Computed values

rhombohedral CuMnS₂ (space group No. 166) by LAK (remark: not the ground state; doubtful: it includes the strain energy of another functional's geometry) -> heat of formation -0.66 eV/atom
stishovite (silicon(IV) oxide) by LDA (remark: doubtful: it includes the strain energy of another functional's geometry) -> relative total energy (P41212 phase taken as zero) -0.47 meV per atom
TiPt2Se6 (space group P-3m1) by PBE+D3(BJ) -> mean atomic volume 20.5 Å³ per atom
trigonal copper indium disulfide (CuInS₂) (space group No. 156) by PBE+D3 -> relative total energy (I4̄2d phase taken as zero) 86.99 meV per atom
orthorhombic Si₂VW (space group No. 25) by PW91 (remark: doubtful) -> avg. Fermi velocity vF 3.384 10⁵ m/s
tetragonal Ge₄S₅Sn (space group No. 139) by MACE-MPA-0 (machine-learned potential) (remark: without LO-TO splitting) -> highest phonon wavenumber at q = 0 (without LO–TO splitting) 276 1/cm
zircon (ZrSiO₄) by MACE-MPA-0 (machine-learned potential) -> mean atomic volume 11.4 Å³ per atom [measured: volume = 10.94 Å³/atom (diffraction)]
Zn3HgSe4 (space group Pm) by PET-OMat-S+D3(BJ) (machine-learned potential) -> heat of formation -0.51 eV/atom
orthorhombic Ag₃Ni₃Sn₂ (space group No. 25), +0.8% uniaxial strain along [001] by MACE-MPA-0 (machine-learned potential) -> mean atomic volume 16.1 Å³ per atom
rhombohedral Hg₂Mg₃S₄Se (space group No. 160) by PBEsol -> lattice constant a 4.116 Å, c 49.87 Å, ρ_calc 4.639 g/cm³, mean nearest-neighbour (NN) spacing 2.493 Å, minimum first-shell coordination distance d_min of Hg 2.527 Å, first-shell Hg bond distance (max.) 2.609 Å
L10 iron palladium by PBE -> c12 66.97 GPa, c13 127.8 GPa, c33 252.5 GPa, c44 96.08 GPa, maximum atom-resolved spin moment 2.963 μB [measured: ordered moment = 3.01 μB (for Fe, extrapolated from room temperature to 0 K, by neutron diffraction)]
MoTe₄W, sheet, +0.75% biaxial strain in its plane by LDA -> calculated minimum vertical band gap 1.149 eV
rhombohedral AlGa₂O₆Sc (space group No. 146), R3 order with 12% unlike pairs by LDA (remark: doubtful: it includes the strain energy of another functional's geometry) -> total energy minus that of the R3 configuration in which 75% of pairs are unlike 5.761 meV per atom
trigonal MoN₂Nb (space group No. 164) by PBEsol -> wavenumber of the lowest-lying optical phonon at the Brillouin zone centre (negative if imaginary) 198.3 1/cm
Fe2PtPd (space group Cmmm) by PET-OMat-S (machine-learned potential) -> mean atomic volume 13.9 Å³ per atom
MnCo3B4O12 (space group R-3) by PBE+U -> magnetic moment 0.50 μB/atom
orthorhombic CoSe₄V (space group No. 65), at 7.5 GPa by AM05 -> mean atomic volume 17.4 Å³ per atom
rhombohedral LiS₆SbTi₂ (space group No. 146) by r²SCAN (remark: doubtful: the k-points may have missed a band edge, or a crossing of bands) -> electron effective mass m* 1.12 mₑ
trigonal Al₃As₂P (space group No. 156), on the lattice of Ga3PAs2 by GFN1-xTB (tight binding) -> compression modulus 42 GPa
monoclinic Bi₂Ge₂S₅ (space group No. 8) by PBEsol -> calculated minimum vertical band gap 0.518 eV
orthorhombic Al₃Si₂ (space group No. 71) by PBEsol -> average DOS within approximately ±0.2 eV of the Fermi level 0.417 states/eV per atom
monoclinic HfLaO₆RbZr (space group No. 8), +1.5% shear strain between [010] and [001] by SevenNet-l3i5 (machine-learned potential) -> strain energy per atom 0.483 meV per atom, shear stress τ 1.003 GPa
NbMoO5 (space group Amm2), -2.4% biaxial strain in the (001) plane by PBEsol -> average DOS within approximately ±0.2 eV of the Fermi level 0.297 states/eV per atom, avg. in-plane stress (+ = tension) -10.89 GPa
monoclinic HfO₈Ti₃ (space group No. 12), +2% biaxial strain in the (100) plane, other dimensions held by GFN1-xTB (tight binding) -> harmonic mean of the directional hole effective masses 0.811 mₑ, strain energy per atom 7.643 meV per atom, avg. in-plane stress (+ = tension) 6.076 GPa
Hf4TiTa5Si6 (space group P3) by LDA -> calculated band-gap energy 0.00 eV
monoclinic GeO₈Si₂Sn (space group No. 10), -1.2% biaxial strain in the (001) plane by rigid-ion Morse (force field) -> mean atomic volume 9.3 Å³ per atom
orthorhombic Cl₂Li₅PS₄ (space group No. 38), +1% biaxial strain in the (001) plane by PBEsol -> electron effective mass m* 1.25 mₑ
CdI2-type magnesium diiodide (space group No. 164) by PBE+D3 (remark: doubtful; without LO-TO splitting) -> highest phonon wavenumber at q = 0 (without LO–TO splitting) 259 1/cm
elpasolite cesium sodium yttrium fluoride (space group No. 225) by PET-OMAD-S+D3(BJ) (machine-learned potential) -> mean atomic volume 17.6 Å³ per atom
PtCu2 (space group Fm-3m) by r²SCAN -> ρ_calc 11.33 g/cm³, mean nearest-neighbour (NN) spacing 2.484 Å, lattice constant a 5.737 Å, average of the 4 shortest interatomic distances from the Cu site 2.484 Å
cubic nickel monosilicide (NiSi) (space group No. 216) by PBE -> heat of formation 0.23 eV/atom [measured: NiSi (Pnma): formation enthalpy = -86.3 kJ/mol]
rhombohedral BaTiO3 (space group R3m), -3.6% uniaxial strain along [1-100], other dimensions held by rigid-ion Morse (force field) (remark: doubtful) -> strain energy per atom 17.37 meV per atom, σ_uniaxial (tensile > 0) -12.51 GPa